Computed values

Crystal; Space group; System; experiment; Theory; Remark; Result
Sr5Bi2OTe; P4/mmm, No. 123; at 4.5 GPa; -; rMS-RPBEl; -; computed minimum direct energy gap 0.791 eV
orthorhombic tridymite (SiO2); C2221, No. 20; -; SiO2 (P42/mnm): optical gap 8.75 eV (single crystal, 290 K, optical absorption threshold); DFT-PBEsol; -; computed minimum direct energy gap 5.630 eV
Al5PSb4; I-4; at 4.5 GPa; -; optB88-vdW; -; computed minimum direct energy gap 1.581 eV
La5AgS8; I-4; -; -; M05-2X; -; computed minimum direct energy gap 5.032 eV
parawollastonite-type CdSiO3; -; +2% uniaxial strain along [010]; unstrained CdSiO3 (P21/c): band gap 5.1 eV (powder, 10 K, synchrotron UV-VUV luminescence excitation edge); HSEsol; -; computed minimum direct energy gap 4.341 eV
α-BaCu2Se2; -; +1.5% biaxial strain in the (001) plane; BaCu2Se2 (Pnma): optical gap 1.8 eV (roughly, at room temperature, by optical transmission and diffuse reflectance, on a polycrystal); evGW@r2SCAN; -; "computed minimum direct energy gap 1.357 eV; median of the optical transition energies 4.777 eV"
MgZn5Se2Te4; P3m1, No. 156; -1.2% biaxial strain in the (0001) plane; -; hybrid DFT (HSE06); -; "computed minimum direct energy gap 1.622 eV; directionally averaged hole effective mass (harmonic mean) 0.355 m0; elastic strain energy 2.710 meV atom⁻¹; mean in-plane stress (negative in compression) -1.226 GPa"
Mg3ZnHg2S4Se2; P1, No. 1; -; -; hybrid DFT (HSE06); -; "computed minimum direct energy gap 2.505 eV; directionally averaged hole effective mass (harmonic mean) 0.534 m0"
GaB2As3; P63mc, No. 186; -; -; DFT (r2SCAN); doubtful: the gap is so narrow that the bands may be crossed or inverted; computed minimum direct energy gap 0.428 eV
KSrCO3F; P-6m2, No. 187; -2% biaxial strain in the (0001) plane; unstrained KSrCO3F (P-6m2): optical gap 6.36 eV (single crystal, UV transmission cut-off wavelength); HSE06@PBE; -; computed minimum direct energy gap 6.064 eV
CdAl2O4; Imma, No. 74; +4.5% biaxial strain in the (001) plane; -; hybrid DFT (HSE06); -; "computed minimum direct energy gap 3.401 eV; directionally averaged hole effective mass (harmonic mean) 1.046 m0; elastic strain energy 31.89 meV atom⁻¹; mean in-plane stress (negative in compression) 9.987 GPa"
GaAlS3; Cmc21; -; -; optB88-vdW; -; computed minimum direct energy gap 2.644 eV
NaGaTe2; P-4m2, No. 115; -; -; hybrid DFT (HSE06); -; "computed minimum direct energy gap 1.219 eV; median of the optical transition energies 5.359 eV"
Ag4WO5; I4/m, No. 87; -1% biaxial strain in the (001) plane; -; hybrid DFT (HSE06); -; computed minimum direct energy gap 0.726 eV
BiSbS3; -; sheet; -; r2SCAN+rVV10; -; computed minimum direct energy gap 1.484 eV
AgC2N3; Pnma, No. 62; -2.4% biaxial strain in the (100) plane; -; DFT (r2SCAN); -; computed minimum direct energy gap 3.908 eV
TiW2O8; P-3m1, No. 164; on the lattice of ZrW2O8; -; HSE06+D3; -; "computed minimum direct energy gap 3.915 eV; directionally averaged hole effective mass (harmonic mean) 3.632 m0"
KO; Cmce, No. 64; +1.5% uniaxial strain along [100], other dimensions held; -; WC; -; computed minimum direct energy gap 2.492 eV
SiBi4Se7; P-3m1, No. 164; -1.5% biaxial strain in the (0001) plane; -; hybrid DFT (HSE06); -; computed minimum direct energy gap 0.832 eV
In2Al4AsPSb4; Cm; -; -; r2SCAN0; -; computed minimum direct energy gap 1.161 eV
BiF3; Cmcm, No. 63; -; -; r2SCAN+rVV10; -; computed minimum direct energy gap 5.465 eV
HfTiMo2O10; P-1, No. 2; +2.4% uniaxial strain along [001], other dimensions held; -; RS-DDH; -; computed minimum direct energy gap 4.284 eV
Sr2AlNbO6; Fm-3m; +2.25% biaxial strain in the (111) plane, other dimensions held; -; HISS; -; "computed minimum direct energy gap 5.243 eV; elastic strain energy 16.83 meV atom⁻¹; mean in-plane stress (negative in compression) 9.836 GPa"
COSe; R3m, No. 160; -; -; DD-RSH-CAM; -; computed minimum direct energy gap 7.284 eV
Ga2Se2Te; I41md, No. 109; +1% biaxial strain in the (100) plane, other dimensions held; -; hybrid DFT (HSE06); -; "computed minimum direct energy gap 2.584 eV; directionally averaged hole effective mass (harmonic mean) 0.518 m0; elastic strain energy 0.784 meV atom⁻¹; mean in-plane stress (negative in compression) 0.552 GPa"
SrBiO3; P21/c; -1.5% biaxial strain in the (010) plane; -; M06-HF; -; "computed minimum direct energy gap 7.673 eV; median of the optical transition energies 13.11 eV"
Cd2Zn4S5Te; P3; -4.5% biaxial strain in the (0001) plane, other dimensions held; -; hybrid DFT (HSE06); -; computed minimum direct energy gap 2.833 eV
RbTaO3; Pm-3m; -; -; hybrid DFT (HSE06); -; computed minimum direct energy gap 3.935 eV
Ba3SrNi4O8; Imm2, No. 44; -; -; DFT (r2SCAN); -; computed minimum direct energy gap 0.806 eV
RbF; Fm-3m, No. 225; on the lattice of CsF; unstrained RbF (Fm-3m): band gap 10.4 eV; PBE0; -; computed minimum direct energy gap 7.757 eV
tetragonal InTe; I4/mcm, No. 140; +2.4% uniaxial strain along [001]; unstrained InTe (I4/mcm): band gap 0.22 eV (polycrystal, optical absorption); BEEF-vdW; doubtful: the gap is so narrow that the bands may be crossed or inverted; computed minimum direct energy gap 0.356 eV
Sr2Ca4SeTe5; C2/m, No. 12; -1% uniaxial strain along [010]; -; DFT-PBEsol; -; computed minimum direct energy gap 2.122 eV